crystal; symmetry; theory; volume [Å3/atom]; expt.
rhombohedral NiHgAl₄; R3̄m; PBEsol; 17.3; -
monoclinic ordered AlP₀.₅Sb₀.₅; Cm; PBEsol; 24.6; -
GaScO3; P3m1; SevenNet-l3i5+D3(BJ) (machine-learned potential); 11.9; -
monoclinic In₃Al₂As₂P₃; Cm; SevenNet-0 (machine-learned potential); 25.0; -
PdNiGeSi; Pmn21; SevenNet-l3i5 (machine-learned potential); 14.4; -
Sn3Si; P-4m2; PET-MAD-S 1.6 (machine-learned potential); 31.2; -
orthorhombic Ta₂O₅ (tantalum pentoxide); Cmmm; PBE; 14.1; Ta2O5 (Pmmm): volume 12.73 Å³/atom (diffraction)
monoclinic HfBr₄ (hafnium tetrabromide); P2/c; PET-OMAD-S+D3(BJ) (machine-learned potential); 29.3; -
trigonal ordered PtSe₁.₅Te₀.₅; P3m1; PBE+D3(BJ); 20.8; -
orthorhombic ordered Hf₀.₅Ti₀.₅O₂; P2₁2₁2; MACE-MPA-0 (machine-learned potential); 11.5; -
SnSi3; Fmm2; PBEsol; 24.5; -
hexagonal YGaPb; P6̄2m; PBEsol; 23.9; -
rhombohedral PbSnSSe; R3m; PET-OMAD-S (machine-learned potential); 26.0; -
Co6PdPtSi8; R3; PBE; 11.8; -
fcc nickel; -; WC; 10.5; volume 10.94 Å³/atom (diffraction)
monoclinic SO₆I₂; C2/c; PBE+D3(BJ); 16.5; -
Li3Sb; Fm-3m; PET-OMat-S (machine-learned potential); 17.6; volume 17.64 Å³/atom (diffraction)
KO; P-62m; SevenNet-l3i5 (machine-learned potential); 18.9; KO (Cmce): volume 19.10 Å³/atom (diffraction)
orthorhombic ordered Al₀.₅Ga₀.₅Sb; Pmn2₁; PBE; 30.1; -
rhombohedral Al₂CS; R3m; PBEsol; 15.4; -
CdHg3S4; P-43m; PBE; 26.8; -
TaTi3; Fm-3m; r2SCAN; 17.4; -
YScAl3N5; Imm2; PBEsol; 10.3; -
chalcopyrite copper gallium telluride; I4̄2d; PBE; 28.2; -